{"compound": "calcite-type VBO3", "space_group": "R-3c, rhombohedral", "method": "r2SCAN+rVV10", "mean atomic volume [Å³/atom]": 9, "expt.": "volume = 8.64 Å³/atom (diffraction)"}
{"compound": "La2BiTeI", "space_group": "R3m, rhombohedral", "method": "r2SCAN+rVV10", "mean atomic volume [Å³/atom]": 40}
{"compound": "NaAcTc2O6", "space_group": "Pmma", "method": "r2SCAN+rVV10", "mean atomic volume [Å³/atom]": 12}
{"compound": "MnRhH2", "space_group": "P4/mmm", "method": "r²SCAN", "mean atomic volume [Å³/atom]": 9}
{"compound": "MnP2O6", "space_group": "C2, monoclinic", "method": "r2SCAN+rVV10", "mean atomic volume [Å³/atom]": 13, "expt.": "MnP2O6 (C2/c): volume = 12.59 Å³/atom (diffraction)"}
{"compound": "LiYbAs", "space_group": "P4/nmm", "method": "r²SCAN", "mean atomic volume [Å³/atom]": 20}
{"compound": "Li3NbO4", "space_group": "Pmn21", "method": "HSE06", "mean atomic volume [Å³/atom]": 11, "expt.": "Li3NbO4 (C2/m): volume = 9.48 Å³/atom (300 K, diffraction)"}
{"compound": "IrTeBr", "space_group": "F-43m", "method": "r2SCAN+rVV10", "mean atomic volume [Å³/atom]": 27}
{"compound": "LiSbSiO5", "space_group": "Cc, monoclinic", "method": "r²SCAN", "mean atomic volume [Å³/atom]": 11}
{"compound": "Cs8Mn2S9", "space_group": "P1, triclinic", "method": "r²SCAN", "mean atomic volume [Å³/atom]": 35}
{"compound": "HfTaMoRe3", "space_group": "P-3m1, trigonal", "method": "r²SCAN", "mean atomic volume [Å³/atom]": 17}
{"compound": "CdInGaTe4", "space_group": "I-4, tetragonal", "method": "HSE06", "mean atomic volume [Å³/atom]": 34}
{"compound": "CdF2", "space_group": "Pnma, orthorhombic", "method": "HSE06", "mean atomic volume [Å³/atom]": 12, "expt.": "CdF2 (Fm-3m): volume = 13.03 Å³/atom (diffraction)"}
{"compound": "Li2V5O12", "space_group": "P1, triclinic", "method": "r2SCAN+U", "mean atomic volume [Å³/atom]": 13}
{"compound": "TaRhSi", "space_group": "Pnma, orthorhombic", "method": "PBE", "mean atomic volume [Å³/atom]": 15, "expt.": "volume = 14.51 Å³/atom (diffraction)"}
{"compound": "Cs2KZn3As3", "space_group": "P6_3/mcm, hexagonal", "method": "r²SCAN", "mean atomic volume [Å³/atom]": 30}